DFT results

Calculations on the (101) face of titanium molybdenum ruthenium arsenide TiMoRu2As2 (space group P2_1/m, no. 11) with PET-MAD, on structures that it relaxed and DFT didn't (remark: on (101), nearest to Ti) yield an E_ads(dissociated N2, adjacent fragments, MLIP//MLIP) of -1.80 eV.
Calculations on WS2 with 25% WSe2, doped with 10^20.7 cm⁻³ Ta, grown at 1100 °C with anion share 0.6 and 10^−3 bar of hydrogen, annealed at 775 °C with our DFT code (r²SCAN) (remark: hydrogen from H2 or its compound with the anion, whichever gives it the lower chemical potential) yield a common logarithm of the number of holes per cubic centimeter of 20.70 and a supersaturation expressed as a chemical potential difference of -0.139 eV.
With GGA-PBE, we obtain for the Sr-Th-Ru compound SrThRu4 (space group P-3m1, no. 164) a D_calc of 10.51 g/cc, an atomisation energy per atom of 5.82 eV per atom and an electronic density of states at the Fermi level N(EF) of 1.15 per eV per atom.
Calculations on the magnesium molybdenum zinc boride MgMoZnB2 (space group P3m1, no. 156) with r²SCAN yield a D_calc of 5.62 g/cc, a decomposition energy (negative if stable) of 197 meV atom⁻¹, an atomisation energy per atom of 4.37 eV per atom and an electronic density of states at the Fermi level N(EF) of 0.51 per eV per atom.
Calculations on the (110) surface of RaCuN (space group Cmcm) with r²SCAN+rVV10 yield a surface energy γ of 0.48 J/m^2.
With r²SCAN, we obtain for the (001) face of magnesium selenite (space group Pnma, no. 62) a surface energy γ of 0.35 J/m^2.
With r²SCAN, we obtain for thorium tungstate (space group I4/m, no. 87) an electron effective mass for density of states calculations of 1.85 m_e, a smallest principal value of the conduction-band effective mass tensor of 1.23 m_e, an electron effective mass in the heaviest direction of 1.99 m_e, an energy of the next band above the CBM at the same k-point, relative to the CBM of 0.04 eV, a valence-band DOS effective mass of 8.61 m_e and a mh* along the lightest direction of 4.82 m_e.
Calculations on the Ba-Ir compound BaIr (space group Pm-3m, no. 221) with GGA-PBE yield a total magnetic moment per atom of 0.00 μ_B/atom.
With r²SCAN+rVV10, we obtain for the (11-20) surface of AgTi2TaS6 (space group R-3) a surface energy γ of 0.61 J/m^2.
With r²SCAN, we obtain for Dy8H (space group P-3m1) a D_calc of 8.45 g/cc and an electronic density of states at the Fermi level N(EF) of 1.113 per eV per atom.
Calculations on the (0001) face of Ba-Sr-Cu compound Ba2Sr2Cu15 (space group R-3m, no. 166) with GGA-PBE yield a work function φ of 2.31 eV.
Calculations on BaCO3 (space group R3m) with r²SCAN yield a total magnetic moment per atom of 0.00 μ_B/atom.
Calculations on the 1.4-nm HfO2/0.7-nm SiO2 dielectric stack with NbN top electrode (1 Sc at cap plane, 3 N at oxygen plane, 4 W at contact plane, 4 C at second plane) with Tsu-Esaki tunnelling with the PBEsol/HSE06 barrier and PBEsol band mass yield a log₁₀ of the gate current density Jg of -2.22 A/cm².
With r²SCAN, we obtain for the lithium gold oxide LiAuO2 (space group C2/m, no. 12) an E_form of -0.94 eV per atom.
With BEEF-vdW, we obtain for the Tb-Ni-In compound Tb5Ni2In (space group I4/mcm, no. 140) a volume per atom of 25.2 Å^3/atom.
Calculations on the lanthanum lutetium scandium oxide La2LuScO6 (space group R3, no. 146) with r²SCAN yield a total magnetic moment per atom of 0.00 μ_B/atom.
Calculations on the copper aluminum arsenide CuAl7As8 (space group F-43m, no. 216) with r²SCAN yield a total magnetic moment per atom of 0.00 μ_B/atom.
With r²SCAN+rVV10 with independent particles and HSE06's gap, where absorption reaches 1 per μm, we obtain for CaAl4O7 (space group C2/c) (gap: HSE06, wavelength: 589, thickness: 500) a photon energy at which the absorption coefficient reaches 1 μm⁻¹ of 6.22 eV.
With optB86b-vdW, we obtain for γ-stannous fluoride (space group P4_12_12, no. 92) a D_calc of 4.87 g/cc and a decomposition energy (negative if stable) of -36 meV atom⁻¹. When SnF2 (monoclinic, C2/c) is measured, the density is 4.85 g/cm³.
Calculations on AcSBr (space group R-3m, no. 166) (treated as non-magnetic) with r²SCAN+rVV10 yield a D_calc of 5.56 g/cc and an atomisation energy per atom of 5.24 eV per atom.
Calculations on GaSe with Be impurities at 10^17.55 cm⁻³, grown at 800 °C under conditions corresponding to 1 on a scale from anion-poor (0) to anion-rich (1) with VASP (PBEsol) yield a common logarithm of the number of holes per cubic centimeter of 17.17, a log10 of the compensating charge density in cm⁻³ of 16.34 and a supersaturation expressed as a chemical potential difference of -0.110 eV.
Calculations on barium tellurite (space group P2_1/m, no. 11) with vdW-DF3-opt2 yield a volume per atom of 18.4 Å^3/atom. When it is measured, the volume is 18.76 Å³/atom (diffraction).
Calculations on Tl2SrXeS2 (space group R-3m, no. 166) with r²SCAN+rVV10 yield a volume per atom of 34.7 Å^3/atom.
Calculations on K2Cu9S6 (space group Cm) with r²SCAN yield a D_calc of 4.71 g/cc, a decomposition energy (negative if stable) of 45 meV atom⁻¹, an atomisation energy per atom of 3.66 eV per atom and an electronic density of states at the Fermi level N(EF) of 0.20 per eV per atom.
Calculations on the lithium silver oxide Li3AgO2 (space group Ibam, no. 72) with r²SCAN yield a volume per atom of 10.4 Å^3/atom.
With r²SCAN+D4, we obtain for HgZnPo2O6 (space group R3, no. 146) an E_form of -1.04 eV per atom.
Calculations on the (110) face of cadmium germanium phosphide chalcopyrite with HSE06, with the vacuum from r²SCAN+rVV10 yield an IP (HSE06) of 5.57 eV and an electron affinity (EA) from the HSE06 hybrid functional of 3.82 eV. In the lab, CdGeP2 (chalcopyrite, I-42d) shows an electron affinity of 3.98 eV.
Calculations on half-Heusler TiFeSb (double counting: fixed, kelvin: 600) with PBEsol+DMFT at 600 K with a fixed double counting, paramagnetic yield a paramagnetic DMFT band gap of 0.0 eV, a DMFT mass renormalization of 2.0, a Sommerfeld coefficient γ per formula unit from DMFT of 39.0 mJ/(mol K²), a maximum persistent local moment μ_loc (one Cartesian component, paramagnetic DMFT) of 1.0 Bohr magnetons and a maximum DMFT instantaneous local moment √⟨m_z²⟩ of 1.88 Bohr magnetons.
Calculations on TlPb2Cl2F5 (space group C2/m, no. 12) with r²SCAN yield an ε_elec from r2SCAN of 4.10.
With GGA-PBE, we obtain for YRhGa (space group Pnma) a total magnetic moment per atom of 0.00 μ_B/atom.
Calculations on URuAl (space group P-62m) with GGA-PBE yield a D_calc of 11.08 g/cc, a decomposition energy (negative if stable) of 63 meV atom⁻¹, an atomisation energy per atom of 5.85 eV per atom and an electronic density of states at the Fermi level N(EF) of 1.81 per eV per atom.
With a learned potential, which relaxed it where DFT didn't, we obtain for PbNiTeO6 (space group P312) a relaxed volume (MLIP only) of 13.01 Å^3/atom, a formation energy after relaxation with a machine-learned potential only of -1.093 eV per atom and an energy above hull (E_hull) from relaxation with only a machine learning interatomic potential of 25 meV atom⁻¹.